First-principles data

compound; space group; case; theory; mean atomic volume [Å³/atom]; measured
Ag6Cu; R-3; -; DFT (PBEsol); 16.0; -
TaCo3; R-3m; -; DFT (PBEsol); 11.5; volume 12.21 Å³/atom (diffraction)
SrBi2O4; C2/m; -1% isotropic strain within the (100) plane; r²SCAN+D3(BJ); 17.6; -
Ti4Mo3; Cm; -2% biaxial strain in the (010) plane; EAM (force field); 16.3; -
LaSn; Cmcm; -; SevenNet-0 (machine-learned potential); 32.6; -
HgCrF6; R-3; -; MACE-MPA-0 (machine-learned potential); 15.3; volume 13.54 Å³/atom (diffraction)
AgAl3Bi2Se2; P-4m2; under an applied pressure of 3 GPa; DFT-LDA; 25.8; -
hexagonal diamond Si; P63/mmc; -; DFT-LDA; 19.6; Si (Fd-3m): volume 20.02 Å³/atom (diffraction)
Ba3Hf2S7; I4/mmm; -; r2SCAN meta-GGA; 26.3; -
Ta2CN; I41/amd; -; r2SCAN meta-GGA; 11.0; -
dry ice (CO2); -; under an applied pressure of 2 GPa; DFT-LDA; 11.3; CO2 (Pa-3) at ambient pressure: volume 14.82 Å³/atom (150 K, diffraction)
MnAuF6; R-3; -; DFT (PBEsol); 13.0; -